DFT results

cubic AsMgZr3 (space group Pm-3m)
functional: HSE06
density of states within about 0.2 eV of the Fermi energy: 0.593 states/eV per atom
G_Hill: 46.24 GPa
isotropic Young's modulus in the Voigt–Reuss–Hill (VRH) scheme: 119.2 GPa
elastic tensor component C11: 237.7 GPa
elastic tensor component C12: 22.19 GPa
elastic tensor component C44: 24.08 GPa

cubic GeSc3 (space group Pm-3m)
functional: HSE06
density of states within about 0.2 eV of the Fermi energy: 1.659 states/eV per atom
⟨vF⟩: 2.609 10⁵ m/s

NbBSe (space group R-3m)
functional: HSE06+D3(BJ)
remark: without LO-TO splitting
ω_max(Γ): 727 1/cm

rhombohedral CaLaO6Zr2 (space group R32)
functional: PBEsol
volume per atom: 13.4 Å3/atom

tetragonal BaFNiP (space group P4/nmm)
functional: WC
volume per atom: 18.2 Å3/atom

B11 TiAg (space group P4/nmm), +2.4% uniaxial strain along [110], other dimensions held
functional: HISS
calculated bandgap energy: 0.00 eV

orthorhombic SeZn (space group Cmc21)
functional: r²SCAN
cell length a: 4.000 angstrom
b lattice parameter: 6.926 angstrom
c-axis lattice parameter: 6.571 angstrom
density: 5.266 g/cm^3
average nearest-neighbor distance ⟨dNN⟩: 2.453 angstrom
average distance from Zn to its 4 nearest neighbors: 2.454 angstrom
measured: SeZn (F-43m): density 5.26 g/cm³ (300 K)

rhombohedral ClKSSr (space group R3m)
functional: LDA
volume per atom: 27.7 Å3/atom

tetragonal HgS2Zn (space group I-42d), at 4.5 GPa
functional: HSE06
volume per atom: 21.4 Å3/atom

tetragonal AlV2 (space group I4/mmm)
functional: OFR2
volume per atom: 13.9 Å3/atom

rhombohedral F3LiSn (space group R3m), fixed LiGeF3 cell
functional: r²SCAN
remark: doubtful: two programs disagree under PBEsol
Sn-site bond length averaged over the 3 nearest neighbours: 2.152 angstrom

tetragonal GaLa3Zn2 (space group P4/mmm), -0.75% equibiaxial strain in (100)
functional: HSE06
density of states within about 0.2 eV of the Fermi energy: 0.909 states/eV per atom
ΔE vs. the undeformed cell: 0.664 meV atom⁻¹
average of the two in-plane principal stresses (tension taken as positive): -0.491 GPa

rhombohedral AlGa2N5Sc2 (space group R3m), at 12 GPa
functional: PBEsol
remark: without LO-TO splitting
ω_max(Γ): 750 1/cm

cubic CaGaZnZr (space group F-43m)
functional: HSE06
remark: doubtful: it includes the strain energy of another functional's geometry
E_form: -0.18 eV atom⁻¹

monoclinic Br2Cl2CsOV (space group C2)
functional: N12-SX
remark: doubtful: the cell and its end members may not have kept one structure
alloy formation enthalpy from the C2 parent compounds CsVOCl4 and CsVOBr4: -0.089 meV atom⁻¹

tetragonal Al2IrMoRu2 (space group I4mm)
functional: PBEsol
bulk modulus B: 258 GPa

ZnPbSn2P3Sb (space group P1)
functional: r²SCAN
lowest Γ-point phonon frequency excluding acoustic modes (imaginary reported as negative): 55.48 1/cm

monoclinic Ag3Br5Na2 (space group C2/m)
functional: PBEsol
volume per atom: 24.0 Å3/atom

tetragonal Ge2Si (space group I41/amd), -1% equibiaxial strain in (110)
functional: MS2
volume per atom: 21.6 Å3/atom

MnP-type GeNi, +0.8% equibiaxial strain in (010)
functional: HSE06
volume per atom: 13.2 Å3/atom
measured: unstrained GeNi (Pnma): volume 13.40 Å³/atom (diffraction)

tetragonal Cu4Pd (space group I4/m)
functional: r²SCAN+SOC
density of states within about 0.2 eV of the Fermi energy: 0.308 states/eV per atom

orthorhombic AlGa3Sb4 (space group Amm2), uniaxially strained by -1.2% along [001]
functional: r²SCAN
ΔE vs. the undeformed cell: 0.815 meV atom⁻¹
uniaxial tensile stress (negative in compression): -0.744 GPa

tetragonal PdZr2 (space group I4/mcm)
functional: HSE06
calculated bandgap energy: 0.00 eV

cubic CaF2
functional: vdW-DF-cx
volume per atom: 13.5 Å3/atom
measured: volume 13.59 Å³/atom (298 K, diffraction)

trigonal Ge3S4Se2 (space group P3m1)
functional: HSE06+D3(BJ)
volume per atom: 19.6 Å3/atom

AlBP2 (space group P3m1), +1% uniaxial strain along [1-100]
functional: r²SCAN
lowest Γ-point phonon frequency excluding acoustic modes (imaginary reported as negative): 138.0 1/cm
κl,avg (300 K): 53.21 W m-1 K-1
lattice contribution to the thermal conductivity normal to the c axis at room temperature: 53.49 W m-1 K-1
c-axis component of the lattice thermal conductivity tensor at room temperature: 52.65 W m-1 K-1
average κL at room temperature (isotopically pure): 53.91 W m-1 K-1

trigonal Cu3KSSe (space group P3m1)
functional: r²SCAN+SOC
calculated Eg^dir: 1.554 eV

NiAs-type STi
functional: HISS
⟨vF⟩: 3.278 10⁵ m/s

tetragonal Cl4Cs2Yb (space group I4/mmm), at 1.5 GPa
functional: HSE06
remark: without LO-TO splitting
ω_max(Γ): 264 1/cm

LaRuIrP2 (space group I-4m2)
functional: SCAN+rVV10
density of states within about 0.2 eV of the Fermi energy: 0.342 states/eV per atom

rhombohedral Ni3SiZn3 (space group R-3m)
functional: WC
remark: doubtful
density of states within about 0.2 eV of the Fermi energy: 0.499 states/eV per atom

PbCaF4 (space group P4/mmm)
functional: PET-MAD-S 1.6+D3(BJ) (machine-learned potential)
bulk modulus B: 79 GPa